First-principles data

[r2SCAN meta-GGA] Li2MgSnS4 in P2/m (remark: doubtful): hole effective mass (harmonic mean over directions) = 0.813 mₑ
[evGW0@r2SCAN] C2BiO3 in C2/m: calculated band gap = 4.37 eV
[r2SCAN meta-GGA] TiRhGa in P63/mmc: ΔEf = -0.79 eV/atom
[PET-OMat-S (machine-learned potential)] CdHg2SeTe2 in P3m1: C44 = 11.49 GPa, Poisson's ratio from the Hill-averaged bulk and shear moduli = 0.335, aggregate compressional wave velocity VP = 2.824 km s⁻¹, aggregate shear-wave velocity VS = 1.406 km s⁻¹, Debye temperature ΘD from the average sound velocity = 144.0 K
[HSE06+D3(BJ)] ordered Si0.25Ge0.75S2 in P1: highest phonon frequency at q = 0 for the cell used in the calculation = 571.4 1/cm, mixing energy relative to SiS2 and GeS2 in the P21/c structure = 0.697 meV per atom
[SevenNet-l3i5 (machine-learned potential)] MnFeB2 in Amm2: ΔEf = -0.41 eV/atom
[GGA-PBEsol] RuRhP in F-43m: C44 = 42.73 GPa, Poisson's ratio from the Hill-averaged bulk and shear moduli = 0.364, aggregate compressional wave velocity VP = 6.240 km s⁻¹, aggregate shear-wave velocity VS = 2.888 km s⁻¹, Debye temperature ΘD from the average sound velocity = 404.1 K
[GGA-PBEsol] Cd2HfO4 in Cmmm: highest phonon frequency at q = 0 for the cell used in the calculation = 678.5 1/cm
[HSE06+D3(BJ)] ZrPtSe3Te in P3m1: lowest zone-centre optic mode frequency (negative when imaginary) = 37.28 1/cm
[HSE06 hybrid DFT] Co2PtNiAl2 in P-4m2: density of states within about 0.4 eV of the Fermi energy = 0.370 states/eV per atom
[MACE-MPA-0 (machine-learned potential)] AsPO4 in Cmcm (remark: doubtful: it relaxed to a cell whose proportions differ from the given one's by over 8%): ΔEf = -1.85 eV/atom
[SevenNet-0 (machine-learned potential)] Co5Al4Si in P4/mmm: volume = 11.4 Å³/atom
[r2SCAN meta-GGA] Sc2PBi in P63/mmc, at 1.5 GPa: unit-cell edge length a = 3.894 Å, unit cell dimension c = 13.54 Å, D_calc = 6.164 g/cm^3, average nearest-neighbor distance = 2.741 Å, minimum first-shell distance around Bi = 2.985 Å, longest Bi–neighbour distance in the first coordination sphere = 2.985 Å
[SCAN0] AgAlO2 in Pna21, +1.5% uniaxial strain along [001]: calculated band gap = 3.38 eV; vs lab value: unstrained AgAlO2 (Pna21): band gap = 2.95 eV (powder)
[HSE06 hybrid DFT] PtAgCu2 in P2/m: calculated band gap = 0.00 eV
[WC] ordered Al0.5In0.5Sc in Pmmm, fixed MgSc2In cell: density of states within about 0.2 eV of the Fermi energy = 0.928 states/eV per atom, average Fermi velocity = 2.626 10⁵ m/s
[HSE06 hybrid DFT] TiNiSi in P4/nmm, fixed ZrNiSi cell: density of states within about 0.2 eV of the Fermi energy = 0.355 states/eV per atom
[HSE06+D3(BJ)] PdO2 in P63mc, +1.5% biaxial strain in the (0001) plane, other dimensions held: calculated lowest direct band-gap energy E_dir = 2.884 eV
[N12] Al4AsSbBi2 in P2/m, pressure: 1.5 GPa: volume = 21.8 Å³/atom
[SevenNet-l3i5 (machine-learned potential)] Ca3GeO5 in P-43m: aggregate compressional wave velocity VP = 6.039 km s⁻¹, aggregate shear-wave velocity VS = 2.688 km s⁻¹, Debye temperature ΘD from the average sound velocity = 368.4 K
[PBEsol+D3(BJ)] ordered Sn0.5Ge0.5As in Cm (remark: doubtful: it includes the strain energy of another functional's geometry): ΔEf = 0.01 eV/atom
[HISS] TiAu2 in P2/m: volume = 18.1 Å³/atom; vs lab value: TiAu2 (I4/mmm): volume = 16.74 Å³/atom (diffraction)
[r2SCAN meta-GGA] LiSr2AgO4 in P4/mmm, -1.5% uniaxial strain along [001]: strain-induced change in total energy = 1.599 meV per atom, applied uniaxial stress (σ > 0 for tension) = -2.484 GPa
[PET-MAD-S 1.6 (machine-learned potential)] GaB5P6 in P31m: aggregate compressional wave velocity VP = 9.799 km s⁻¹, aggregate shear-wave velocity VS = 6.143 km s⁻¹, Debye temperature ΘD from the average sound velocity = 859.2 K